First-principles data

Calculations on NbIr3 (space group Pm-3m) (lattice parameters set to HfIr3 values) with LDA yield a N(E) within ~0.2 eV of E_F of 0.412 states/eV per atom and a Fermi velocity averaged over the Fermi surface of 5.939 10⁵ m/s. Calculations on Hg2S (space group Pn-3m) with PBE (remark: doubtful) yield a N(E) within ~0.2 eV of E_F of 0.716 states/eV per atom. Calculations on ZrNb2CN2 (space group I4/mmm) with r2SCAN+D3(BJ)+SOC yield a N(E) within ~0.2 eV of E_F of 0.372 states/eV per atom. Calculations on NbWAlC (space group P63mc) with PBEsol yield a N(E) within ~0.2 eV of E_F of 0.398 states/eV per atom, a modulus of rigidity (Hill average) of 131.6 GPa, a Young's modulus E in the Hill approximation of 325.4 GPa, a C11 of 360.8 GPa, a C12 of 89.02 GPa and a C13 of 153.5 GPa. With PBE, we obtain for body-centered cubic molybdenum (+3% strain applied along the [111] axis) a N(E) within ~0.2 eV of E_F of 0.619 states/eV per atom, a Fermi velocity averaged over the Fermi surface of 8.083 10⁵ m/s, a Drude plasma energy ħω_p averaged over directions of 8.719 eV, a Drude plasma frequency for light polarized in the basal plane of 8.686 eV, a free-carrier plasma energy in the c direction of 8.784 eV and a ρ_0λ averaged over transport directions of 5.938 10⁻¹⁶ Ω m². In the lab, Mo (Im-3m) shows a product of resistivity and mean free path of 7.7 10⁻¹⁶ Ω m² (film, 295 K, by Fuchs' model, Fuchs-Sondheimer fit of resistivity against thickness). In the lab, unstrained Mo (Im-3m) shows a plasma energy of 7.5 eV and a plasma energy of 7.46 eV (by Drude fit to optical constants). Calculations on L12 TiPd3 (under uniaxial strain of +1.6% in the [001] direction, other dimensions fixed) with vdW-DF-cx (remark: doubtful) yield a N(E) within ~0.2 eV of E_F of 0.359 states/eV per atom. Calculations on metallic silver (space group Fm-3m) (+3% shear, axes [110] and [001]) with PBE yield a N(E) within ~0.2 eV of E_F of 0.261 states/eV per atom, a Fermi velocity averaged over the Fermi surface of 14.18 10⁵ m/s, a Drude plasma energy ħω_p averaged over directions of 9.227 eV and a ρ_0λ averaged over transport directions of 8.359 10⁻¹⁶ Ω m². When unstrained Ag (Fm-3m) is measured, the plasma energy is 9.01 eV (from infrared optical properties). Calculations on TiMo3 (space group Cmmm) with AM05 yield a N(E) within ~0.2 eV of E_F of 0.872 states/eV per atom and a Fermi velocity averaged over the Fermi surface of 4.547 10⁵ m/s. With PBEsol, we obtain for Hf2ZrTaN4 (space group I-4m2) a N(E) within ~0.2 eV of E_F of 0.349 states/eV per atom, a modulus of rigidity (Hill average) of 163.5 GPa, a Young's modulus E in the Hill approximation of 414.7 GPa, a C11 of 665.9 GPa, a C12 of 115.8 GPa and a C13 of 112.8 GPa. Calculations on WNbMo2 (space group P2/m) with r²SCAN yield a N(E) within ~0.2 eV of E_F of 0.430 states/eV per atom, a Fermi velocity averaged over the Fermi surface of 7.713 10⁵ m/s, a modulus of rigidity (Hill average) of 114.4 GPa, a Young's modulus E in the Hill approximation of 299.1 GPa, a Drude plasma energy ħω_p averaged over directions of 7.126 eV and a ρ_0λ averaged over transport directions of 9.179 10⁻¹⁶ Ω m². Calculations on AuGa2 (space group Fm-3m) with WC yield a N(E) within ~0.2 eV of E_F of 0.313 states/eV per atom and a Fermi velocity averaged over the Fermi surface of 11.57 10⁵ m/s. Calculations on Heusler ScPd2In (space group Fm-3m) with PBEsol yield a N(E) within ~0.2 eV of E_F of 0.496 states/eV per atom, a Fermi velocity averaged over the Fermi surface of 6.432 10⁵ m/s, a modulus of rigidity (Hill average) of 42.40 GPa, a Young's modulus E in the Hill approximation of 115.3 GPa, a C11 of 163.7 GPa and a C12 of 123.8 GPa. With PBEsol, we obtain for gamma-titanium monoaluminide (at a pressure of 4 GPa) a N(E) within ~0.2 eV of E_F of 0.887 states/eV per atom, a Fermi velocity averaged over the Fermi surface of 3.742 10⁵ m/s, a Drude plasma energy ħω_p averaged over directions of 5.041 eV, a Drude plasma frequency for light polarized in the basal plane of 5.209 eV, a free-carrier plasma energy in the c direction of 4.688 eV and a ρ_0λ averaged over transport directions of 8.391 10⁻¹⁶ Ω m². Calculations on PdTi (space group P4/mmm) with LDA yield a N(E) within ~0.2 eV of E_F of 1.165 states/eV per atom and a Fermi velocity averaged over the Fermi surface of 3.926 10⁵ m/s. Calculations on WNb2CN2 (space group P-6m2) with PBE yield a N(E) within ~0.2 eV of E_F of 0.274 states/eV per atom. With PBE, we obtain for NbIrCo2 (space group P4/mmm) a N(E) within ~0.2 eV of E_F of 0.809 states/eV per atom and a Fermi velocity averaged over the Fermi surface of 3.185 10⁵ m/s. Calculations on B1 hafnium(III) nitride (at a pressure of 3 GPa) with r²SCAN yield a N(E) within ~0.2 eV of E_F of 0.296 states/eV per atom, a Fermi velocity averaged over the Fermi surface of 11.16 10⁵ m/s, a Drude plasma energy ħω_p averaged over directions of 9.419 eV and a ρ_0λ averaged over transport directions of 6.535 10⁻¹⁶ Ω m². When HfN (Fm-3m) is measured, the plasma energy is 8.01 eV (film, 295 K, Drude-Lorentz fit to published optical spectra). Calculations on VNb2CN2 (space group I4/mmm) (lattice parameters set to ZrNb2CN2 values) with LDA yield a N(E) within ~0.2 eV of E_F of 0.599 states/eV per atom. With PBE, we obtain for MoCu (space group P4/mmm) (on the lattice of AuCu) a N(E) within ~0.2 eV of E_F of 0.699 states/eV per atom and a Fermi velocity averaged over the Fermi surface of 5.171 10⁵ m/s. Calculations on delta′-NbN (space group P63/mmc) (-1% biaxial strain in the (0001) plane) with PBE yield a N(E) within ~0.2 eV of E_F of 0.194 states/eV per atom, a Fermi velocity averaged over the Fermi surface of 4.451 10⁵ m/s, an energy difference ΔE with respect to the unstrained lattice of 5.048 meV atom⁻¹ and a mean in-plane normal stress in the tension-positive convention of -7.381 GPa. With PBEsol, we obtain for Nb2VN3 (space group P-6m2) a N(E) within ~0.2 eV of E_F of 0.146 states/eV per atom, a Drude plasma energy ħω_p averaged over directions of 1.679 eV, a Drude plasma frequency for light polarized in the basal plane of 1.858 eV, a free-carrier plasma energy in the c direction of 1.247 eV, a ρ_0λ averaged over transport directions of 50.70 10⁻¹⁶ Ω m² and a basal-plane ρλ of 41.18 10⁻¹⁶ Ω m². Calculations on NiRuCu2 (space group I4/mmm) with PBE yield a N(E) within ~0.2 eV of E_F of 1.172 states/eV per atom, a Fermi velocity averaged over the Fermi surface of 1.947 10⁵ m/s, a spin polarisation in the vicinity of the Fermi level of -54.47 % and a maximum local spin moment of 1.134 μB. With WC, we obtain for Zr2HfN3 (space group P-3m1) a N(E) within ~0.2 eV of E_F of 0.301 states/eV per atom. Calculations on TiTaW2 (space group P4/mmm) with PBE+rVV10L yield a N(E) within ~0.2 eV of E_F of 1.232 states/eV per atom and a Fermi velocity averaged over the Fermi surface of 4.761 10⁵ m/s.